DFT results

Formula & Space group & Case & Functional & Volume [Å³/atom] & experimental value \\
\hline
AlB2-type ScB$_2$ & P6/mmm & - & DFT (PBE) & 10.1 & volume 10.08 Å³/atom (diffraction) \\
ordered GaHf$_{0.5}$Zr$_{0.5}$P$_2$F & Imm2 & at 6 GPa & DFT (r2SCAN) & 18.0 & - \\
NiPtFe$_2$ & Pmmm & +4.5% biaxial strain in the (010) plane & EAM (force field) & 11.6 & - \\
MgAl2NbO6 & R32 & - & MACE-MPA-0 (machine-learned potential) & 9.6 & - \\
GaSc$_3$O$_6$ & R3 & at 8 GPa & PET-OMat-S (machine-learned potential) & 11.0 & - \\
AlIn$_2$As$_3$ & P3m1 & - & MACE-MPA-0+D3(BJ) (machine-learned potential) & 26.5 & - \\
TiC & P6$_3$mc & - & PET-OMAD-S (machine-learned potential) & 11.7 & TiC (Fm-3m): volume 10.13 Å³/atom (diffraction) \\
Ga$_4$PN$_3$ & P$\bar{4}$3m & at 5 GPa & DFT (PBE) & 13.4 & - \\
NiFeB & Ima2 & at 8 GPa & PET-OMat-S (machine-learned potential) & 8.6 & - \\
FeCu$_3$ & Fm$\bar{3}$m & - & DFT (r2SCAN) & 11.8 & - \\
RuPbAs$_2$ & R3m & at 4 GPa & DFT (PBE) & 25.3 & - \\
Ga$_2$InScO$_6$ & R3 & - & DFT (PBE) & 11.3 & - \\
AlGaScN$_3$ & P3m1 & - & PET-MAD-S 1.6 (machine-learned potential) & 9.6 & - \\
TaSbO5 & Pm & +1.2% uniaxial strain along [010] & DFT (PBEsol) & 14.3 & - \\
rutile SnO$_2$ & P4$_2$/mnm & -1% uniaxial strain along [001] & DFT (LDA) & 11.7 & unstrained SnO2 (P42/mnm): volume 11.97 Å³/atom (diffraction) \\
ordered In$_{0.2}$Ga$_{0.6}$Al$_{0.2}$As & C2 & C2 order with 50% unlike pairs & DFT (PBEsol) & 23.8 & - \\